First-principles data

HISS run on Na2TlSbI6 (R3) finished: calculated largest spacing between adjacent energy levels near the Fermi level = 2.588 eV, calculated highest occupied to lowest unoccupied eigenvalue gap = 2.588 eV
rVV10 run on In2Ga2Se3Te (Cm), V_Te^0, 48-atom supercell finished: calculated largest spacing between adjacent energy levels near the Fermi level = 0.274 eV, calculated highest occupied to lowest unoccupied eigenvalue gap = 0.274 eV
TASK run on hexagonal GeSb4Te7, B_Sb (site 2 of 2), site fraction 1/12 finished: calculated largest spacing between adjacent energy levels near the Fermi level = 0.390 eV, calculated highest occupied to lowest unoccupied eigenvalue gap = 0.390 eV; vs lab value: GeSb4Te7 (amorphous): optical gap = 0.5 eV (film, optical transmission)
HSE06 run on TlHgCl3 (Pnma), Pb substituting for Tl, 1 in 8 finished: calculated largest spacing between adjacent energy levels near the Fermi level = 2.397 eV, calculated highest occupied to lowest unoccupied eigenvalue gap = 0.000 eV; vs lab value: undoped TlHgCl3 (Pnma): band gap = 2.74 eV (single crystal, 292 K, optical absorption edge)